DFT results

formula & space group & system & observed & method & remark & result \\
\hline
Mg3Sc2Os & P4/mmm & - & - & HSE06 & without LO-TO splitting & highest Γ-point phonon frequency 316 cm^-1 \\
Zn₃Hg₂Cd₃S₈ & P3m1 & -3% biaxial strain in the (0001) plane, other dimensions held & - & HSE06 & - & average nearest-neighbor distance 2.401 Å; shortest center-to-vertex distance in the Cd coordination polyhedron 2.473 Å; longest Cd–neighbour distance in the first coordination sphere 2.492 Å \\
VGeP & P4/nmm & - & - & HSE06 & - & calculated band gap E_g 0.00 eV \\
Mo2CuGa & Pmmm & on the lattice of V2CuGa & - & PET-MAD-S 1.6 (machine-learned potential) & without LO-TO splitting & highest Γ-point phonon frequency 288 cm^-1 \\
Zn₃Co₆Si₂Ge & Cmmm & - & - & MS2 & - & density of states within about 0.4 eV of the Fermi energy 0.553 states/eV per atom \\
Ba₂GeSe₄ & Ama2 & -0.8% biaxial strain in the (001) plane & - & r2SCAN+SOC & - & calculated minimum vertical band gap 2.294 eV \\
PtMo₃S₇Te & P3m1 & - & - & r2SCAN+rVV10 & - & mean atomic volume 19.3 Å3/atom \\
Ga₂NAs & P3m1 & -0.5% biaxial strain in the (0001) plane & - & LDA & - & density of states within about 0.2 eV of the Fermi energy 0.136 states/eV per atom; energy relative to the unstrained structure 0.581 meV/atom; mean in-plane normal stress in the tension-positive convention -1.080 GPa \\
ordered BaSn₀.₅Ge₀.₅ & Amm2 & +2.25% biaxial strain in the (001) plane & - & r2SCAN+SOC & - & density of states within about 0.2 eV of the Fermi energy 0.266 states/eV per atom; Fermi velocity averaged over the Fermi surface 3.328 10⁵ m/s \\
AlIn₅P₂As₄ & R3 & - & - & MACE-MPA-0 (machine-learned potential) & - & Debye temperature derived from elastic moduli 253.8 K \\
La₂STeH₂ & P3̄m1 & - & - & optPBE-vdW & - & mean atomic volume 20.7 Å3/atom \\
Ir₅Sr & P6/mmm & - & - & GGA-PBEsol & - & mean atomic volume 17.5 Å3/atom \\
Sn₂RuNiLa & I4̄m2 & - & - & BLYP & doubtful: it includes the strain energy of another functional's geometry & heat of formation -0.26 eV per atom \\
Pt₂Mo & Immm & +1.6% biaxial strain in the (100) plane & unstrained Pt2Mo (Immm): volume 15.06 Å³/atom (diffraction) & MEAM (force field) & - & mean atomic volume 15.1 Å3/atom \\
InCu₂Sr₂Si & P4mm & - & - & r²SCAN & - & theoretical density 5.133 g cm⁻³; average nearest-neighbor distance 2.738 Å; unit-cell edge length a 4.458 Å; lattice parameter c 7.246 Å; average of the 2 shortest interatomic distances from the Cu site 2.447 Å \\
NiAs-type MgTe & P6₃/mmc & - & - & TM & - & relative energy E_rel (reference: R3m structure) -33.42 meV/atom \\
CsS & P6̄m2 & - & CsS (Immm): volume 43.97 Å³/atom (diffraction) & GGA-PBEsol & - & mean atomic volume 37.4 Å3/atom \\
SrBaFr₂F₆ & Fm3̄m & -1% biaxial strain in the (111) plane & - & GGA-PBEsol & - & calculated band gap E_g 5.44 eV \\
LuY₂LaO₆ & P3m1 & -1.5% biaxial strain in the (0001) plane & - & GGA-PBEsol & without LO-TO splitting & highest Γ-point phonon frequency 542 cm^-1 \\
CdAlBiS & R3m & - & - & HSE06 & - & calculated minimum vertical band gap 0.217 eV \\
SnIn₂CdO₆ & R3 & -1.5% uniaxial strain along [1-100] & - & GGA-PBEsol & without LO-TO splitting & highest Γ-point phonon frequency 602 cm^-1 \\
In₂AgAu & Pm & - & - & SevenNet-0 (machine-learned potential) & - & bulk modulus B 53 GPa \\
Ru₂YLuSi₂ & P4mm & - & - & r²SCAN & - & room-temperature resistivity 43.6 uOhm cm \\
BiRbFr₂H₂F₄ & I4/mmm & - & - & r²SCAN & - & heat of formation -1.85 eV per atom \\